DFT results

| Crystal | Space group | System | experiment | Method | Remark | Result |
|---|---|---|---|---|---|---|
| monoclinic Ag3Cu5O4 | Cm, No. 8 | (001) biaxial strain, ε = -1.5% | - | CHGNet 0.3.0+D3(BJ) (machine-learned potential) | - | strain energy E_s 0.757 meV atom⁻¹; direction-averaged in-plane stress σ_ip (positive for tension) -0.479 GPa |
| AlB3N4 | Imm2 | at 1.5 GPa | - | PET-MAD-S 1.6+D3(BJ) (machine-learned potential) | - | volume 10.2 Å³ per atom |
| orthorhombic BC2N | P222_1, No. 17 | uniaxial strain ε = +1% along [001] | - | DFT-PBEsol | - | strain energy E_s 1.435 meV atom⁻¹; uniaxial stress σ (positive in tension) 8.316 GPa |
| In6WO12 | R-3 | +0.5% uniaxial strain along [1-100] | - | HSE06@PBE | - | calculated smallest direct gap 3.644 eV |
| rhombohedral ordered Sn0.375Si0.625 | R3m, No. 160 | - | - | MACE-MPA-0 (machine-learned potential) | - | ΔH_f 0.14 eV per atom |
| CaHgOS | P63mc | - | - | DFT-r2SCAN | - | calculated band gap 1.16 eV |
| rhombohedral KHV2O6 | R3, No. 146 | - | - | vdW-DF-C09 | doubtful | harmonic average of the effective mass of holes over crystal directions 4.029 m_0 |
| trigonal ZnAl2SiO6 | P-3m1, No. 164 | pressurized to 3 GPa | - | PBE+D3(BJ) | - | volume 9.9 Å³ per atom |
| tetragonal PbSiS4 | I-4, No. 82 | pressurized to 1.5 GPa | - | DFT-PBEsol | - | lattice constant a 5.381 Å; c lattice constant 9.691 Å; theoretical density 4.303 g/cm3; average nearest-neighbor distance ⟨d_NN⟩ 2.187 Å; min. Pb–1NN distance 2.525 Å; largest Pb–ligand distance in the first coordination shell 2.525 Å |
| hexagonal SiC | P6_3mc, No. 186 | - | SiC (24-layer polytype, R3m): volume 10.37 Å³/atom (diffraction) | non-SCC DFTB (tight binding) | - | volume 10.5 Å³ per atom |
| trigonal Ga4Al2N3P3 | P3m1, No. 156 | (0001) biaxial strain, ε = +1% | - | CHGNet 0.3.0 (machine-learned potential) | - | strain energy E_s 1.172 meV atom⁻¹; direction-averaged in-plane stress σ_ip (positive for tension) 1.186 GPa |
| δ-AuSn | P63/mmc | -1% uniaxial strain along [1-100] | - | DFT-PBE | - | mean lateral strain ε_lat 0.447 % |